Simulation summary

[r2SCAN+rVV10] monoclinic Pt4SSe4Te3 [Cm, no. 8]: electronic DOS in a window of about ±0.4 eV centered on the Fermi energy = 0.263 states/eV per atom
[PET-OMat-S+D3(BJ) (machine-learned potential)] InAs, uniaxial [111] strain of -1.5%: lowest zone-center optical phonon frequency (negative if imaginary) = 210.2 cm^-1
[revTPSS] TaNbN2 [Cm], -1.2% uniaxial strain along [001]: calculated band gap = 0.0 eV
[PBE+D3(BJ)] TaSTe [R3m], on the lattice of MoSTe: electronic DOS in a window of about ±0.2 eV centered on the Fermi energy = 1.283 states/eV per atom, mean Fermi speed = 1.930 10⁵ m/s
[DFT (PBEsol)] tetragonal TiZrSr2O6 [I4/m, no. 87]: calculated band gap = 2.7 eV
[GLLB-SC] 14H-SiC, (0001)-plane biaxial strain: -3.6%: CBM effective mass = 0.58 m₀; vs experimental value: unstrained SiC (6H, P63mc): electron mass = 0.61 m_e
[PBE+D3] tetragonal PbGeC2 [P-4m2, no. 115] (remark: without LO-TO splitting): highest optical phonon frequency at Γ = 618 cm^-1
[DFT (r2SCAN)] trigonal ZrHf2O6 [P-3m1, no. 164], pressure: 5 GPa: lattice parameter a = 3.552 angstrom, lattice parameter c = 8.700 angstrom, D_calc = 9.506 g/cc, mean nearest-neighbor separation = 2.165 angstrom, shortest Zr–X distance (X in the first shell) = 2.182 angstrom, longest Zr bond length in the first coordination shell = 2.200 angstrom
[GFN1-xTB (tight binding)] orthorhombic Mo3WS8 [Pmm2, no. 25], (010) in-plane biaxial strain of +2%, no out-of-plane cell relaxation (remark: doubtful: it relaxed to a cell whose proportions differ from the given one's by over 8%): CBM effective mass = 0.79 m₀
[HSE06@PBE] rock-salt RbBr [Fm-3m], -2% uniaxial strain along [001]: calculated smallest valence-to-conduction band gap at the same k-point = 5.469 eV; vs experimental value: unstrained RbBr (rocksalt, Fm-3m): band gap = 7.4 eV
[GFN1-xTB (tight binding)] SnW2MoS8 [P3m1], -2% uniaxial strain along [11-20] (remark: doubtful: it relaxed to a cell whose proportions differ from the given one's by over 8%): E_strain = 4.019 meV per atom, uniaxial stress (tension positive) = -3.871 GPa
[DFT (LDA)] rock-salt AgF (remark: doubtful): electronic DOS in a window of about ±0.2 eV centered on the Fermi energy = 0.259 states/eV per atom
[rVV10] tetragonal ZnCdO2 [P4/mmm, no. 123]: electronic DOS in a window of about ±0.2 eV centered on the Fermi energy = 0.087 states/eV per atom
[DFT (PBE)] Mo2Ta3N5 [R-3m], at 20 GPa: calculated band gap = 0.0 eV
[SevenNet-0 (machine-learned potential)] monoclinic InCu2ScO4 [C2/m, no. 12], (100)-plane biaxial strain: +2.4%: E_strain = 9.042 meV per atom, mean in-plane stress (negative in compression) = 4.284 GPa
[DFT (r2SCAN)] hexagonal FeCa3N3 [P6_3/m, no. 176], (0001)-plane biaxial strain: -0.5%: electronic DOS in a window of about ±0.4 eV centered on the Fermi energy = 0.221 states/eV per atom, max. atomic spin moment ms = 2.061 Bohr magnetons
[r2SCAN+rVV10] MnFeCo3Ni3 [Pmmm]: net magnetic moment μ = 1.6 μB/atom
[LAK] HfO2 [Pca21]: average volume per atom = 11 Å³ per atom; vs experimental value: HfO2 (P21/c): volume = 11.53 Å³/atom (diffraction)
[PBE+D3] trigonal Te, (0001) in-plane biaxial strain of -2.4%, no out-of-plane cell relaxation (remark: without LO-TO splitting): highest optical phonon frequency at Γ = 128 cm^-1; vs experimental value: unstrained Te (P3221): highest zone-centre phonon = 141 cm⁻¹ (Raman at room temperature)
[PBE0] tetragonal AlInSc2N4 [I-4m2, no. 119], (100)-plane biaxial strain: +0.8%: calculated smallest valence-to-conduction band gap at the same k-point = 3.538 eV
[SCAN] Co3Cu [P-3m1] (remark: doubtful: it includes the strain energy of another functional's geometry): E_form = 0.0 eV/atom
[r2SCAN+D3(BJ)] trigonal Bi2Mg2Ca [P-3m1, no. 164], uniaxial [0001] strain of +1.5%: calculated smallest valence-to-conduction band gap at the same k-point = 1.192 eV
[DFT (PBEsol)] monoclinic SrC2N2Te2 [C2/c, no. 15] (remark: doubtful): CBM effective mass = 1.44 m₀
[PET-MAD-S 1.6 (machine-learned potential)] trigonal In6P5As [P3m1, no. 156]: C44 = 25.21 GPa, Poisson's ratio (Voigt–Reuss–Hill average) = 0.303, empirically estimated Vickers hardness = 4.335 GPa, longitudinal wave speed cL in a polycrystal = 4.570 km s⁻¹, aggregate shear-wave velocity VS = 2.430 km s⁻¹, elastic-constant Debye temperature TD = 272.4 K
[DFT (PBEsol)] Ti2CO [R-3m], +2% biaxial strain in the (11-20) plane: electronic DOS in a window of about ±0.2 eV centered on the Fermi energy = 0.422 states/eV per atom, E_strain = 11.17 meV per atom, mean in-plane stress (negative in compression) = 8.966 GPa
[DFT (PBE)] triclinic Ga3In2AsN4 [P1, no. 1], under uniaxial strain of +2.4% in the [001] direction, other dimensions fixed: calculated smallest valence-to-conduction band gap at the same k-point = 0.189 eV
[DFT (r2SCAN)] trigonal CoRu2Ba3O9 [P-3m1, no. 164]: max. atomic spin moment ms = 2.750 Bohr magnetons
[r2SCAN+D3(BJ)] hexagonal ZrBr3 [P6_3/mcm, no. 193], (11-20)-plane biaxial strain: +0.8%: E_strain = 0.552 meV per atom, mean in-plane stress (negative in compression) = 0.430 GPa
[DFT (PBEsol)] trigonal SnGe3 [P-3m1, no. 164], (0001)-plane biaxial strain: +0.8%: average volume per atom = 26 Å³ per atom
[DFT (LDA)] monoclinic In2PSb [Cm, no. 8], (001)-plane biaxial strain: -1%: average volume per atom = 23 Å³ per atom
[DFT (LDA)] tetragonal VHfCu2O4 [P4/mmm, no. 123], in the unit cell of Li2HfVO4: electronic DOS in a window of about ±0.2 eV centered on the Fermi energy = 0.337 states/eV per atom, spin polarization ratio near the Fermi energy = 49.76 %, max. atomic spin moment ms = 1.856 Bohr magnetons
[DFT (PBEsol)] orthorhombic Nb2TaCN2 [Immm, no. 71], uniaxial [010] strain of +1.5%: lattice parameter a = 3.111 angstrom, cell length b = 4.464 angstrom, lattice parameter c = 9.331 angstrom, D_calc = 10.43 g/cc, mean nearest-neighbor separation = 2.175 angstrom, shortest C–X distance (X in the first shell) = 2.164 angstrom